DFT results

ordered Ta<sub>0.25</sub>Nb<sub>0.75</sub>B [Cm]
functional: PET-OMat-S (machine-learned potential)
atomic volume: 11.5 Å3/atom

Ti<sub>3</sub>Te<sub>2</sub>Se [R32], at the lattice parameters of Zr<sub>3</sub>Te<sub>2</sub>Se
functional: HSE06
remark: without LO-TO splitting
highest Γ-point phonon frequency: 225 cm^-1

TiCuAl<sub>6</sub> [Fm-3m]
functional: HSE06
remark: without LO-TO splitting
highest Γ-point phonon frequency: 389 cm^-1

Fe<sub>7</sub>CoN<sub>2</sub> [I4/mmm]
functional: HSE06
atomic volume: 11.3 Å3/atom

YSn [P2<sub>1</sub>/m]
functional: r2SCAN
a: 4.495 Å
lattice parameter b: 4.293 Å
length of lattice vector c: 6.136 Å
D<sub>calc</sub>: 6.257 g/cm^3
nearest-neighbor distance averaged over all atoms: 3.065 Å
average distance from Sn to its 9 nearest neighbors: 3.178 Å

BeCdSi<sub>2</sub>As<sub>4</sub> [I-4], [001] axis strained by -2.25%, remaining dimensions unchanged
functional: HSE06
computed band-gap energy: 1.78 eV

MgSeO<sub>4</sub> [Pmn2<sub>1</sub>]
functional: PBEsol
bulk elastic modulus: 69 GPa

ZrTi<sub>3</sub>O<sub>2</sub>S<sub>2</sub> [P3m1], at the lattice parameters of ZrTi<sub>3</sub>C<sub>2</sub>S<sub>2</sub>
functional: HSE06
computed band-gap energy: 0.00 eV

LaAuCo<sub>2</sub> [R3m]
functional: HSE06
remark: doubtful: it relaxed to a cell whose proportions differ from the given one's by over 8%
atomic volume: 21.2 Å3/atom

InAl4SbAs4 [Imm2], +1% biaxial strain in the (001) plane
functional: r2SCAN
lowest q = 0 optical phonon frequency ν<sub>opt</sub> (minus sign if imaginary): 55.30 cm^-1
mean clamped-ion dielectric constant: 9.414
polarization-averaged long-wavelength refractive index: 3.068

MgCdSi2P4 [I-4]
functional: r2SCAN
conduction-band effective mass: 0.39 mₑ

Al<sub>2</sub>Ge [P6<sub>3</sub>/mmc]
functional: PBEsol+D3
computed band-gap energy: 0.00 eV

ScCuSeTe [R-3m]
functional: MACE-MPA-0 (machine-learned potential)
elastic stiffness constant C<sub>44</sub>: 8.20 GPa
Voigt-Reuss-Hill Poisson ratio ν<sub>VRH</sub>: 0.280
isotropic aggregate V<sub>P</sub>: 3.048 km/s
transverse wave speed c<sub>T</sub> in a polycrystalline solid: 1.686 km/s
θ<sub>D</sub> from elastic constants: 191.3 K

RbMg<sub>4</sub>P<sub>2</sub>As [P4/mmm]
functional: HSE06
conduction-band effective mass: 0.37 mₑ

Rb<sub>4</sub>HI<sub>3</sub> [Pm-3m]
functional: LDA
remark: doubtful: the cell and its end members may not have kept one structure
enthalpy of mixing ΔH<sub>mix</sub> from the Fm-3m end members RbI and RbH: 69.83 meV per atom

moganite (SiO2) [C2/c], +3% biaxial strain in the (100) plane
functional: PBEsol
remark: without LO-TO splitting
highest Γ-point phonon frequency: 1177 cm^-1
experimental value: unstrained SiO2 (rutile (stishovite), P42/mnm): highest zone-centre phonon 967 cm⁻¹ (Raman scattering)